Computed values

compound, space group, experimental value, theory, result
orthorhombic HfN₄Zr₂, #62, -, HSE06, calculated Eg^dir 2.02 eV; density 8.12 g cm⁻³; energy relative to competing phases -4 meV/atom
chalcopyrite AlCuTe₂, -, "band gap 2.06 eV, band gap 2.06 eV (chalcopyrite, 300 K), density 5.5 g/cm³ (chalcopyrite)", HSEsol, calculated Eg^dir 2.24 eV; calculated energy gap including spin-orbit interaction 2.02 eV; density 5.35 g cm⁻³; energy relative to competing phases -70 meV/atom
TlGeS2, Pnma, -, HSE06, calculated Eg^dir 2.22 eV
monoclinic As₂Ce₃N₂, #12, -, r2SCAN, calculated Eg^dir 0.53 eV
CePa2O7, Immm, -, HSE06, calculated Eg^dir 2.51 eV; density 10.12 g cm⁻³; energy relative to competing phases 178 meV/atom
β-Be₃N₂, -, "Be3N2 (Ia-3): band gap 3.8 eV (film, ellipsometry)", HSE06, calculated Eg^dir 6.16 eV
CdP₂Sn chalcopyrite, -, "band gap 1.17 eV (chalcopyrite, direct, lowest interband transition A), band gap 1.17 eV (chalcopyrite, 298 K, direct)", HSE06, calculated Eg^dir 1.20 eV; calculated energy gap including spin-orbit interaction 1.19 eV
tetragonal CuInSe₄Sn, #82, -, HSE06, calculated Eg^dir 1.26 eV
tetragonal MgO₄V₂, #88, -, r²SCAN+U, calculated Eg^dir 1.57 eV
orthorhombic O₃ScV, #62, -, HSE06, calculated Eg^dir 2.77 eV; density 4.66 g cm⁻³; energy relative to competing phases 49 meV/atom
SrCd2Cl6, P-31m, -, HSE06, calculated Eg^dir 5.52 eV
monoclinic BaO₉TeW₂, #4, -, HSE06, calculated Eg^dir 4.75 eV; calculated energy gap including spin-orbit interaction 4.54 eV
hexagonal BrLi₃O, #194, -, HSE06, calculated Eg^dir 3.15 eV
tetragonal H₂KO₂Rb, #87, -, HSE06, calculated Eg^dir 5.98 eV
monoclinic AgGaSSe, #9, "AgGaSSe (alloy, I-42d): band gap 2.33 eV (nanostructure, UV-vis absorption edge extrapolation)", HSE06, calculated Eg^dir 1.80 eV; calculated energy gap including spin-orbit interaction 1.78 eV
rhombohedral B₂GeO₆Sr, #148, -, HSE06, calculated Eg^dir 6.84 eV; calculated energy gap including spin-orbit interaction 6.50 eV
triclinic MgO₇S₂, #2, -, HSE06, calculated Eg^dir 7.87 eV
tetragonal ordered Mg₀.₇₅Hg₀.₂₅Te, #121, -, HSE06, calculated Eg^dir 2.24 eV; calculated energy gap including spin-orbit interaction 1.96 eV
monoclinic CaPRbS₄, #11, -, HSE06, calculated Eg^dir 3.92 eV
NaCl-type SSr, -, "smallest direct gap 4.83 eV (NaCl type, single crystal, 2 K, direct gap at X point)", HSE06, calculated Eg^dir 3.99 eV
monoclinic Cr₂LiO₁₂P₃, #9, -, HSE06, calculated Eg^dir 1.95 eV; density 3.17 g cm⁻³; energy relative to competing phases 85 meV/atom
N2H2O2, C2/c, -, HSE06, calculated Eg^dir 5.16 eV
KReO4, P21/c, -, HSE06, calculated Eg^dir 5.91 eV
alpha-SnS, Pnma, "smallest direct gap 1.3 eV (alpha-SnS, orthorhombic Pnma, single crystal, 300 K, spectroscopic ellipsometry)", HSE06, calculated Eg^dir 1.36 eV